LaLi2In [Fm-3m]; RPBE+D3; lowest optical phonon at the zone centre (negative if imaginary): 86.24 cm⁻¹
MnBi2Te4 [R-3m, rhombohedral], uniaxial strain ε = -3% along [11-20]; PBE+D3(BJ); lattice constant c: 40.81 Å; density: 7.743 g/cm³; mean distance to the nearest neighbour: 2.954 Å; shortest distance from Te to its first shell of neighbours: 2.858 Å; longest distance from Te to its first shell of neighbours: 3.046 Å; mean transverse strain: 0.955 %; vs measured: unstrained MnBi2Te4 (R-3m): a = 4.331, c = 40.915 Å (powder X-ray diffraction refinement)
Fe2PtNi [Pmmm, orthorhombic], (010) biaxial strain, ε = +1.5%; PET-OMat-S (machine-learned potential); volume: 13 Å³ per atom
Cd2ZnTe3 [Imm2, orthorhombic], uniaxial strain ε = +1.5% along [001]; GGA-PBEsol; lattice constant a: 4.449 Å; lattice constant b: 13.38 Å; lattice constant c: 6.459 Å; density: 5.814 g/cm³; mean distance to the nearest neighbour: 2.693 Å; shortest distance from Zn to its first shell of neighbours: 2.630 Å
cubic HfO2 [Fm-3m, cubic], P = 6 GPa; GGA-PBE; lattice constant a: 5.058 Å; density: 10.80 g/cm³; mean distance to the nearest neighbour: 2.190 Å; mean distance from the Hf site to its 8 nearest neighbours: 2.190 Å; vs measured: HfO2 (fluorite, Fm-3m) at ambient pressure: a = 5.115 Å, density = 10.3 g/cm³ (high-temperature phase)
ordered Cd0.4Mg0.6S0.6Se0.4 [R3m, rhombohedral]; GGA-PBEsol; calculated band gap: 1.8 eV
SnSe2, two-dimensional structure, uniaxially strained in-plane by +2.4%, normal to a shortest lattice vector; HSE06@PBE; calculated smallest direct gap: 1.734 eV
LiGaCl4 [C2/m, monoclinic], uniaxial strain ε = -3% along [010]; HSE06@PBE; calculated band gap: 4.4 eV
LiBiTe2 [R-3m]; PW91; electron effective mass: 0.16 electron masses
PbZrO3 [P4mm, tetragonal], +3.6% (100) biaxial strain, out-of-plane dimension fixed; r²SCAN; electron effective mass: 0.37 electron masses
HfGeO4 [Cmmm, orthorhombic]; GW (G₀W₀@LDA); calculated smallest direct gap: 3.582 eV
Hf2CoNi3Si4 [C222], +0.75% biaxial strain in the (001) plane; GGA-PBE; volume: 14 Å³ per atom
β-Ge3N4; GGA-PBE; volume: 13 Å³ per atom
ordered Cs0.5K0.5SnI3 [P4/mmm, tetragonal]; GGA-PBEsol; lattice constant a: 6.148 Å; lattice constant c: 12.30 Å; density: 4.182 g/cm³; mean distance to the nearest neighbour: 3.323 Å
Ag3Cu3Al2 [R-3m, rhombohedral]; MACE-MPA-0 (machine-learned potential); volume: 15 Å³ per atom
Ti2TaCu3 [P3m1, trigonal]; LDA; formation energy: 0.2 eV per atom